When orthorhombic AlBGa₂N₄ (space group Pmm2) is calculated with rVV10 (remark: doubtful), the reciprocal of the direction-averaged inverse hole effective mass is 1.612 m₀.
We ran rev-vdW-DF2 on hexagonal NbTe₄W (space group P6̄m2) (-1% uniaxial deformation along [11̄00]) and found that its density of states within about 0.2 eV of the Fermi energy is 0.603 states/eV per atom, its strain energy is 0.912 meV atom⁻¹ and its σ (uniaxial, tension positive) is -0.996 GPa.
We ran DFT-PBEsol on ScBiFe2O6 (space group R3) (spins alternating (0001) planes) and found that its ρ is 6.697 g/cm^3 and its average distance from each atom to its closest neighbor is 2.006 angstrom.
Experimentally, KLaO4Ti (P4/nmm) has a band gap of 4.09 eV (powder). We ran DFT-HSE06 on tetragonal KLaO₄Ti (space group P4/nmm) and found that its calculated band gap is 4.12 eV.
We ran DFT-PBE on hexagonal C₂SiSn (space group P6₃mc) (-1.5% uniaxial deformation along [0001]) and found that its cell parameter a is 3.349 angstrom, its cell parameter along the c axis is 10.88 angstrom, its ρ is 5.368 g/cm^3, its average distance from each atom to its closest neighbor is 1.957 angstrom, its shortest center-to-vertex distance in the C coordination polyhedron is 1.854 angstrom and its first-shell C bond distance (max.) is 2.191 angstrom.
We ran PBE+U on cubic Al₄Ni₃O₁₂Y (space group Im3̄) and found that its V/N is 9.2 Å3/atom.
We ran vdW-DF-cx on B33 CuZr and found that its density of states within about 0.2 eV of the Fermi energy is 0.922 states/eV per atom and its avg. Fermi velocity vF is 2.453 10⁵ m/s.
When hexagonal LaRe₃Si₂ (space group P6/mmm) ((0001) in-plane biaxial strain of +2%) is calculated with DFT-PBEsol, the relative change in the (0001) interplanar spacing is -1.639 %.